Computed values

GeH4 [C2/c] by DFT (r2SCAN) -> computed smallest direct gap 1.577 eV
GeO2 (germania) [I41/amd, No. 141] by DD-r²SCANH -> computed smallest direct gap 6.681 eV [measured: GeO2 (rutile, P42/mnm): band gap 4.68 eV]
CBrN [R3m, No. 160] by HSE06+D3 -> computed smallest direct gap 6.975 eV, shear modulus (Hill average) 4.32 GPa, Young's modulus (Hill average) 11.01 GPa, elastic constant C11 8.98 GPa, elastic constant C12 3.12 GPa, elastic constant C13 0.78 GPa
W2S3Se [R3m, No. 160], R3m order with 5% unlike pairs by GFN1-xTB (tight binding) -> computed smallest direct gap 1.919 eV
Si3GeC6 [Cm], +2.4% uniaxial strain along [100] by mTASK -> computed smallest direct gap 1.304 eV
AgSeO2F [P21/m] by hybrid DFT (HSE06) -> computed smallest direct gap 4.128 eV, hole mass (harmonic mean over directions) 3.899 m_e
Al4SSe5 [C2/m, No. 12] by hybrid DFT (HSE06) -> computed smallest direct gap 1.420 eV
C7H13Cl2N [P212121, No. 19], at 2 GPa by r²SCAN+D3(BJ) -> computed smallest direct gap 5.500 eV
Ge5STe4 [C2/m] by DFT (r2SCAN) -> computed smallest direct gap 0.195 eV
PbGe2SSe2 [Imm2], at 2 GPa by DFT (r2SCAN) -> computed smallest direct gap 0.267 eV
Ba3V2O8 [R-3m], +2% biaxial strain in the (0001) plane by r²SCANh -> computed smallest direct gap 5.263 eV [measured: unstrained Ba3V2O8 (R-3m): band gap 3.57 eV (powder, UV-vis diffuse reflectance)]
Au2CaGeS2Se2 [P21212, No. 18] by mBEEF -> computed smallest direct gap 1.594 eV
AlAg2NaCl6 [R3, No. 146], +2.4% biaxial strain in the (10-10) plane by ωB97X -> computed smallest direct gap 9.168 eV
SnMg3Si2O8 [C2/m, No. 12] by DFT (PBEsol) -> computed smallest direct gap 2.626 eV
MoF6 (molybdenum hexafluoride) [Im-3m, No. 229], at 6 GPa by evGW0@r²SCAN -> computed smallest direct gap 8.814 eV
PbAl2ZrO6 [R32] by DD-RSH-CAM -> computed smallest direct gap 4.478 eV
TiHfGe2O8 [C2/m, No. 12] by HSEsol -> computed smallest direct gap 3.039 eV
AgLaF4 [P4/mmm, No. 123] by hybrid DFT (HSE06) -> computed smallest direct gap 4.875 eV
AlSiTe3 [C2/m, No. 12] by evGW0@PBEsol -> computed smallest direct gap 1.842 eV
full-Heusler Ru2TiSi by hybrid DFT (HSE06) -> computed smallest direct gap 1.260 eV
HfS3 [Cmcm] by N12-SX -> computed smallest direct gap 1.855 eV [measured: HfS3 (monoclinic ZrSe3-type, P21/m): smallest direct gap 2.3 eV (nanostructure, UV-vis-NIR absorption)]
SnSi4 [I41/amd, No. 141] by DFT (r2SCAN) -> computed smallest direct gap 0.436 eV
KAsSn2O6 [Amm2, No. 38], at 6 GPa by DFT (PBEsol) -> computed smallest direct gap 2.587 eV
alpha-SnS [Pnma], -1.6% biaxial strain in the (001) plane by DFT (LDA) -> computed smallest direct gap 1.109 eV [measured: unstrained SnS (orthorhombic, Pnma): smallest direct gap 1.3 eV]